According to DFT (PBEsol), a nanosheet of ZnBiSbTe4 has a hole mass (harmonic mean over directions) of 0.363 m_e.
According to DFT-LDA, K2Se3 (space group Cmc21) (-3% biaxial strain in the (010) plane) has a lattice constant a of 7.154 Å, a lattice constant b of 10.49 Å, a lattice constant c of 7.053 Å, a density of 3.952 g/cm³, a mean distance to the nearest neighbour of 2.733 Å and a shortest distance from K to its first shell of neighbours of 3.162 Å. Experiment gives K2Se3 (Cmc21) a = 7.692, b = 10.408, c = 7.717 Å (diffraction, on the paper's own axes). Experiment gives unstrained K2Se3 (Cmc21) a density of 3.31 g/cm³ (directly measured, not X-ray density).
At the HSE06@PBE level, SnSiO4 (space group C2) ((010) plane strained biaxially by +1.2%) shows a theoretical band gap of 4.08 eV.
At the PBEsol+D3(BJ) level, CuInAsCl (space group R3m) shows a mean Fermi velocity of 4.036 10⁵ m/s.
According to vdW-DF2, Cr2F5 (space group C2/c) (ferromagnetic (110) planes stacked antiferromagnetically) has a volume of 13.2 Å³ per atom. In experiments on Cr2F5 (C2/c), the volume is 12.85 Å³/atom (diffraction).
At the GFN1-xTB (tight binding) level, Ga2Al3P2As3 (space group Imm2) ((100) plane strained biaxially by -3%) shows a volume of 21.4 Å³ per atom.
According to DFT (PBEsol), a nanosheet of SnSe2 (biaxially strained in plane by +6%) has an ionization energy of 6.43 eV.
According to DFT (PBEsol), a nanosheet of ZrSe2 has an electron affinity of 5.19 eV.
At the DFT (PBE) level, NaLiSi2 (space group Imm2) shows a volume of 26.5 Å³ per atom.
According to TPSS, Li2CaSi (space group Fm-3m) (remark: doubtful) has a density of states within about 0.4 eV of the Fermi level of 0.059 states/eV per atom.
According to TPSS, ZrTe2 (space group P-3m1) has a density of states within about 0.2 eV of the Fermi level of 0.327 states/eV per atom and a mean Fermi velocity of 5.454 10⁵ m/s.
At the DFT (PBEsol) level, SrCaCu2O4 (space group P4/mmm) ((110) plane strained biaxially by -1%) shows a strain normal to the (110) plane of 0.477 %.
At the r2SCAN meta-GGA level, Sc5Al3N8 (space group R-3m) shows a formation energy of -1.86 eV per atom.
According to DFT-LDA, osbornite (TiN) (-0.5% uniaxial deformation along [001]) has a volume of 9.1 Å³ per atom. Measurements on unstrained TiN (Fm-3m) find a volume of 9.51 Å³/atom (diffraction).
At the HSEsol level, SrCaTi2O6 (space group Cmcm) shows a theoretical band gap of 3.46 eV.
According to vdW-DF-C09, Mg7Li (space group P-6m2) (-1.5% (0001) biaxial strain, out-of-plane dimension fixed) has a density of states within about 0.2 eV of the Fermi level of 0.380 states/eV per atom, an energy relative to the unstrained cell of 2.858 meV/atom and a mean in-plane stress, positive in tension of -1.421 GPa.